- NdPt2Si2 [I4/mmm, tetragonal]: PBEsol density 11.46 g/cm³, mean distance to the nearest neighbour 2.558 Å, lattice constant a 4.100 Å, lattice constant c 10.19 Å, mean distance from the Nd site to its 16 nearest neighbours 3.200 Å
- NiTiO3 [R32, rhombohedral], (0001) in-plane biaxial strain of -4.5%: r²SCAN (remark: not the ground state) volume 9.5 Å³ per atom [measured: unstrained NiTiO3 (R-3): volume 10.08 Å³/atom (diffraction)]
- Mn2Ti2CSi2 [I4/mmm, tetragonal]: HSE06 (remark: doubtful) energy of formation -0.34 eV per atom
- LaNiSn [P-62m]: vdW-DF2 energy of formation -0.57 eV per atom
- C2H8FNOGe [P-1, triclinic], at 4.5 gigapascals: DD-r²SCANH calculated band gap 8.00 eV
- NbWB2 [Amm2, orthorhombic]: PBEsol+DMFT largest lasting moment of a d shell in the paramagnet 0.095 μB, largest instantaneous moment of a d shell 1.677 μB, mass enhancement of the quasiparticles 1.032
- NiCrSb2 [P6_3/mmc, hexagonal]: SCAN (remark: not the ground state) density of states within about 0.2 eV of the Fermi level 0.565 states/eV per atom, spin polarisation near the Fermi level 9.87 %, largest spin moment on one atom 3.750 μB
- Li2O [Pnma, orthorhombic], +1.5% strain along the [001] axis, no transverse cell relaxation: HSE06 calculated band gap 7.36 eV [measured: unstrained Li2O (Fm-3m): band gap 8.0 eV (single crystal)]
- HgAt [Fm-3m, cubic]: PBEsol+SOC volume 34.4 Å³ per atom
- Sc2PdGa2 [Amm2]: PBEsol volume 17.6 Å³ per atom
- HgInGa4Se8 [P-42m, tetragonal]: LDA calculated band gap 0.00 eV
- ramsdellite-type TiO2, uniaxial strain ε = -2.4% along [001]: HSE06 longest distance from Ti to its first shell of neighbours 2.057 Å, mean transverse strain 0.613 %
- MgCoNi3O8 [R-3m, rhombohedral], (11-20) in-plane biaxial strain of -3%: r²SCAN lattice constant a 5.467 Å, lattice constant c 14.09 Å, density 5.175 g/cm³, mean distance to the nearest neighbour 1.868 Å, shortest distance from Mg to its first shell of neighbours 2.042 Å, longest distance from Mg to its first shell of neighbours 2.092 Å
- Cu2HgSiS4 [Pmn21]: B1WC calculated smallest direct gap 1.595 eV
- Pd2Te3 [R-3m, rhombohedral]: r²SCAN density of states within about 0.2 eV of the Fermi level 0.352 states/eV per atom
- CaY2O4 [Fd-3m, cubic]: LDA volume 15.1 Å³ per atom
- ScCuZnAl [F-43m, cubic]: PBEsol bulk modulus 107 GPa
- MgAg2TeSe4 [Cmmm, orthorhombic]: r²SCAN density 6.316 g/cm³, mean distance to the nearest neighbour 2.733 Å
- B7N4P3 [I-4m2, tetragonal]: HSE06 volume 8.0 Å³ per atom
- zinc-blende InSb [F-43m], +1.6% biaxial strain in the (110) plane, other dimensions held: LDA energy relative to the unstrained cell 5.452 meV/atom, mean in-plane stress, positive in tension 1.641 GPa
- Nb5WCo4 [P4/mmm]: r²SCAN+SOC calculated band gap 0.00 eV
- Ag2Cu3CoSn2 [Pm]: PBEsol density of states within about 0.2 eV of the Fermi level 0.517 states/eV per atom
- COSe [R3m, rhombohedral]: rev-vdW-DF2 volume 22.9 Å³ per atom
- AuCuPdSn [Ama2, orthorhombic]: PET-OMat-S (machine-learned potential) lowest optical phonon at the zone centre (negative if imaginary) 41.20 cm⁻¹